The neutral Ge(Pb) defect in Ag2PbGeS4 (Ama2) (32-atom cell) was studied in DSH, where its computed max. energy gap near EF equals 2.520 eV and its computed highest occupied to lowest unoccupied eigenvalue gap equals 2.520 eV. In experiments on undoped Ag2PbGeS4 (Ama2), the band gap is 1.82 eV (absorption onset).